Simulation summary

formula, symmetry, case, method, remark, result, experiment
Hf12TlPbGe4C6, P-6, -, r2SCAN, -, K0 155 GPa, -
Y15Ga3TeS11, P1, -, r2SCAN, -, volumetric mass density 4.93 g/cm^3; energy above the convex hull of competing phases 20 meV atom⁻¹; cohesion energy 5.44 eV/atom; density of states at the Fermi energy 0.30 per eV per atom, -
Al2Ag2SeS3, "C2, No. 5", (001) surface plane, "HSE06, as a correction to r2SCAN+rVV10", from the mean of two faces 0.4 eV apart, HSE06 ionisation potential (IP) 6.63 eV; electron affinity χ calculated with HSE06 3.68 eV, -
GaSnF7, P21, -, DD-r2SCANH with spin-orbit coupling, -, excess of the smallest direct bandgap over the fundamental bandgap at the DD-r2SCANH level 0.00 eV, -
Al7As3P2S3, "Pmc2_1, No. 26", -, r2SCAN+rVV10, -, K0 62 GPa, -
vanadium(V) oxide, "P4_2/m, No. 84", -, r2SCAN+U+rVV10, -, cell volume per atom 11.1 Å^3/atom, "V2O5 (Pmmn): volume = 12.80 Å³/atom (292 K, diffraction)"
GeAs, P-3m1, -, r2SCAN, -, K0 51 GPa, -
CuRh2Fe, "Fm-3m, No. 225", (110) surface plane, r2SCAN, -, E_surf 2.09 J/m², -
CuRu2Li, "P-3m1, No. 164", -, r2SCAN+rVV10, -, cell volume per atom 13.5 Å^3/atom, -
Pd2RhAs6, "Pbca, No. 61", -, r2SCAN, -, shear modulus of elasticity 50 GPa; Young's modulus 133 GPa, -
CsBiMoO5, P2/c, -, r2SCAN, -, net spin moment 0.00 Bohr magnetons per atom, -
Mn4Cs2Se5, "I4/m, No. 87", -, r2SCAN+rVV10, -, mean specific surface energy of the Wulff polyhedron 0.45 J/m²; proportion of the equilibrium particle surface occupied by the dominant facet type 24 %; flatness of the Wulff polyhedron 1.45; elongation of the crystal's equilibrium form 1; sphericity of the equilibrium crystal shape 0.92; ΔEf (5 nm particle) -1.052 eV/atom, -
Al2SiCN2, Cmc21, -, HSE06, -, net spin moment 0.00 Bohr magnetons per atom, -
Al4CaBaSi4O16, "P-3, No. 147", -, r2SCAN+rVV10, -, volumetric mass density 3.07 g/cm^3; energy above the convex hull of competing phases 22 meV atom⁻¹; cohesion energy 6.53 eV/atom, -
ScCaSb, "P4/nmm, No. 129", -, PBEsol, -, volumetric mass density 4.34 g/cm^3; density of states at the Fermi energy 1.00 per eV per atom, -
WLaB4, "Cmmm, No. 65", (131) surface plane, r2SCAN+rVV10, -, E_surf 2.43 J/m², -
Mn2WTi, "Fm-3m, No. 225", compare: elements, LDA, -, DFT-LDA atomic volume 12.45 Å^3/atom; E_form calculated within the LDA -0.236 eV/atom, -
RhCsGe, "P4/nmm, No. 129", -, r2SCAN, -, cell volume per atom 37.3 Å^3/atom, -
Be3ZnTe4, "P-43m, No. 215", -, HSEsol, -, cell volume per atom 23.4 Å^3/atom, -
HfCuRbS3, "Cmcm, No. 63", -, HSE06, -, ΔHf -1.43 eV/atom, -
Li4CaO, P4/nmm, (001) surface, r2SCAN, "on the CaO side of (001), N next to Ca, H to Ca and O", dissociation barrier of adsorbed NH3 (r2SCAN) 0.47 eV; energy of the NH3 dissociation transition state with the r2SCAN functional -0.11 eV, -
CoLu3, "Pnma, No. 62", -, r2SCAN, the magnetic order is undecided, net spin moment 0.00 Bohr magnetons per atom, -
Al2Zn2LiAsS4, "C2, No. 5", -, r2SCAN, -, shear modulus of elasticity 32 GPa; Young's modulus 82 GPa, -
Zr4C2ON, R-3m, -, r2SCAN, -, cell volume per atom 12.6 Å^3/atom, -